DFT results

crystal, symmetry, system, theory, remark, result, lab value
Pb2RuCaO6, R-3, +1.5% uniaxial deformation along [1-100], DFT-r2SCAN, -, DOS near E_F (about ±0.2 eV) 0.205 states/eV per atom; spin polarisation of the electronic states near the Fermi level 98.04 %; maximum local spin moment 1.336 Bohr magnetons; strain energy E_s 1.025 meV atom⁻¹; axial stress under uniaxial loading (tensile positive) 1.583 GPa, -
Zn3Ni2W, P4/mmm, -, DFT-PBEsol, -, atomic volume 12.5 Å^3/atom, -
digallium pentatelluride, Cmc2_1, +1.6% uniaxial deformation along [100], GW (G₀W₀@r²SCAN), -, calculated lowest direct band-gap energy E_dir 1.456 eV, "Ga2Te5 (I4/m): smallest direct gap 1.36 eV (film, optical absorption corrected for scattering)"
silver(I) tricyanomethanide, Ima2, "+1.6% biaxial strain parallel to (010), zero out-of-plane strain", r²SCAN+D3(BJ), -, strain energy E_s 2.120 meV atom⁻¹; average in-plane stress (tensile positive) 1.789 GPa, -
Zr3VCN3, P4/mmm, -, DFT-PBEsol, not the ground state; without LO-TO splitting, ω_max(Γ) 589 cm⁻¹, -
Sr2NiAu, P63/mmc, -, DFT-r2SCAN, doubtful: two programs disagree under PBEsol, length of lattice vector c 15.63 Å, -
Cu4CoNb, F-43m, "(001) biaxial strain, ε = -3%", DFT-HSE06, "doubtful: the average over energy may be far from the value at the Fermi level itself, and can even change the other way", DOS near E_F (about ±0.2 eV) 0.173 states/eV per atom, -
NbAg3, P4/nmm, -1.5% uniaxial strain along [001], DFT-r2SCAN, -, atomic volume 17.3 Å^3/atom, -
NbTaS4, P-3m1, "(0001) biaxial strain, ε = -2%", HSE06+D3(BJ), -, atomic volume 17.2 Å^3/atom, -
Ru5W2, R-3m, "(0001) biaxial strain, ε = +1.2%", DFT-r2SCAN, -, atomic volume 14.5 Å^3/atom, -
SnAsSe2, P2_1/m, -, DFT-HSE06, doubtful: it includes the strain energy of another functional's geometry, E_form -0.14 eV/atom, -
L12 TaIr3, Pm-3m, -, OFR2, -, DOS near E_F (about ±0.2 eV) 0.353 states/eV per atom; mean magnitude of the group velocity on the Fermi surface 6.171 10⁵ m/s, -
Sn2Ge3SSe4, R3m, -, DFT (LDA), -, calculated E_g 0.40 eV, -
alpha-PbO2-type germanium oxide, -, -, r²SCANh, -, calculated lowest direct band-gap energy E_dir 3.833 eV, "GeO2 (rutile, P42/mnm): band gap 4.68 eV (10 K, optical absorption)"
Al6CuRu2, Immm, using the Ag2CuAl6 cell parameters, DFT-r2SCAN, -, mean NN distance 2.544 Å; mean Ru-site bond distance (CN = 8) 2.559 Å, -
BaCaAsH, P63mc, on the lattice of BaCaPH, DFT-r2SCAN, -, mean NN distance 2.547 Å; mean As-site bond distance (CN = 3) 2.844 Å, -